DFT results

PBE predicts that Sc5AlN6 [P-6m2] has a calculated smallest direct gap of 1.478 eV.
LDA gives ordered Ta0.5Nb0.5N [P2/m] (at a pressure of 12 GPa) a longest distance from Nb to its first shell of neighbours of 2.195 Å and a change in volume of -3.072 %.
revPBE gives SrFCl [P6_3/mmc] (at the lattice parameters of SrFBr) (remark: without LO-TO splitting) a highest zone-center phonon frequency of 257 cm⁻¹.
LDA gives KSn2Cl5 [I4/mcm] (at a pressure of 2 GPa) a mean electron effective mass of 0.41 electron masses.
HSE06 gives Pb3Sn2S5 [C2/m] (+1.12% shear strain between [100] and [010]) a calculated smallest direct gap of 0.395 eV.
GFN1-xTB (tight binding) predicts that ordered GaP0.25As0.75 [Amm2] (+1.2% [100] uniaxial strain) has a volume of 23.7 Å³ per atom.
PBE predicts that ordered Mg0.25Cd0.25Zn0.5O [P3m1] (P3m1 ordering, 30% unlike pairs) (remark: doubtful: it includes the strain energy of another functional's geometry) has an energy relative to the P3m1 order with 40% unlike pairs of 1.826 meV/atom.
MACE-MPA-0 (machine-learned potential) predicts that HgCd2S2Se [P3m1] has a shear modulus (Hill average) of 12.85 GPa, a Young's modulus (Hill average) of 35.24 GPa, an elastic constant C11 of 68.10 GPa, an elastic constant C12 of 36.25 GPa, an elastic constant C13 of 32.35 GPa and an elastic constant C33 of 73.32 GPa.
PBEsol predicts that Ni [I4/mmm] has a net magnetic moment of 0.59 μB per atom. In the lab, Ni (fcc, Fm-3m) shows a saturation moment per atom of 0.6 μB.
SevenNet-l3i5 (machine-learned potential) predicts that Ni3CuAl4 [R-3m] (+1% isotropic strain within the (0001) plane) has an energy relative to the unstrained cell of 2.149 meV/atom and a mean in-plane stress, positive in tension of 2.766 GPa.
CHGNet 0.3.0+D3(BJ) (machine-learned potential) gives 1T-HfSe2 [P-3m1] (-1.5% biaxial strain in the (0001) plane) an energy relative to the unstrained cell of 2.197 meV/atom and a mean in-plane stress, positive in tension of -0.941 GPa.
PBEsol gives TiVO4 [Pc] (strained +2.25% in shear between [001] and [010]) a density of states within about 0.4 eV of the Fermi level of 0.378 states/eV per atom, a spin polarisation near the Fermi level of 82.19 %, a largest spin moment on one atom of 0.972 μB, an energy relative to the unstrained cell of 2.523 meV/atom and a shear stress of 3.601 GPa.
PBEsol gives CoCu [P-6m2] (+2.25% biaxial strain in the (10-10) plane, other dimensions held) a density of states within about 0.2 eV of the Fermi level of 1.031 states/eV per atom, a mean Fermi velocity of 3.136 10⁵ m/s, a spin polarisation near the Fermi level of -66.07 %, a largest spin moment on one atom of 1.615 μB and a mean in-plane stress, positive in tension of 8.669 GPa.
MACE-MPA-0 (machine-learned potential) predicts that LaB2O4Cl [P-1] has a volume of 14.0 Å³ per atom. In experiments on LaB2O4Cl (P-1), the volume is 13.53 Å³/atom (diffraction).
SCAN gives BaPbZr2O6 [Amm2] (at a pressure of 9 GPa) (remark: doubtful) a mean electron effective mass of 0.94 electron masses.
GFN1-xTB (tight binding) predicts that ordered In0.5Ga0.25Al0.25P [Cm] (-3% isotropic strain within the (001) plane) has an energy relative to the unstrained cell of 15.50 meV/atom and a mean in-plane stress, positive in tension of -3.558 GPa.